At the PBEsol+D3 level, CsKZn2Sb2 in P-3m1 shows a calculated smallest direct gap of 0.620 eV. According to DFT (PBEsol), CrSrO2 in P4/mmm, No. 123 (using the SrCuO2 cell parameters) has a mean distance to the nearest neighbour of 2.113 Å and a mean distance from the Cr site to its 4 nearest neighbours of 1.952 Å. According to MS0, Bi3Ba4LiO12 in Im-3m, No. 229 ([111] axis strained uniaxially by +2%) has a calculated band gap of 1.11 eV. According to r2SCAN meta-GGA, Pt5Yb in P6/mmm, No. 191 (remark: doubtful: two programs disagree under PBEsol) has a density of states within about 0.2 eV of the Fermi level of 0.555 states/eV per atom. At the PET-OMat-S (machine-learned potential) level, NiCoRu5 in R3m, No. 160 shows a bulk modulus of 252 GPa. According to r2SCAN meta-GGA, NbTaSc2O8 in Pnc2, No. 30 (+1.2% (001) biaxial strain) has a hole mass (harmonic mean over directions) of 2.125 m_e, an energy relative to the unstrained cell of 3.461 meV/atom and a mean in-plane stress, positive in tension of 4.260 GPa. According to DFT (PBEsol), HfAl2CdO6 in P-6m2, No. 187 has a formation energy of -2.19 eV per atom. According to r2SCAN meta-GGA, HfMn2Cu3 in P4/mmm has a magnetic moment of 0.10 μB per atom. At the DFT (PBEsol) level, Ti3CrC2N2 in P3m1, No. 156 shows a density of states within about 0.2 eV of the Fermi level of 0.526 states/eV per atom, a shear modulus (Hill average) of 141.6 GPa, a Young's modulus (Hill average) of 363.3 GPa, an elastic constant C11 of 483.0 GPa, an elastic constant C12 of 138.0 GPa and an elastic constant C13 of 157.0 GPa. According to r2SCAN meta-GGA, HfCo2Sn in P4/mmm has a magnetic moment of 0.51 μB per atom. In the lab, HfCo2Sn (Fm-3m) shows a net moment of 0.502 μB/atom (or 2.15 when corrected for impurity phases, extrapolated to 0 K, by SQUID magnetometry, on an arc-melted, annealed sample). According to DFT (PBEsol), PbSnMgTe3 in Imm2 (+3% biaxial strain in the (100) plane) has a volume of 31.5 Å³ per atom. At the DD-RSH-CAM level, TiSeS4 in P2/m, No. 10 shows a calculated band gap of 0.96 eV. According to HSE06 hybrid DFT, Sc2Sr3O6 in I4/mmm, No. 139 (+2.25% [100]/[001] shear strain) has a calculated smallest direct gap of 4.037 eV. At the rev-vdW-DF2 level, Ti2Se3Te in P-6m2, No. 187 ([0001] axis strained uniaxially by -2.4%) shows a calculated band gap of 0.00 eV. According to r2SCAN meta-GGA, CrIn2O6 in I-42m, No. 121 has an elastic constant C13 of 113.4 GPa, an elastic constant C33 of 239.0 GPa, an elastic constant C44 of 35.70 GPa, a Poisson's ratio (Hill average) of 0.357, a longitudinal speed of sound in a polycrystal of 6.228 km/s and a transverse speed of sound in a polycrystal of 2.935 km/s. According to r2SCAN meta-GGA, NiPd2RuSi4 in Pm, No. 6 has a density of states within about 0.2 eV of the Fermi level of 0.215 states/eV per atom.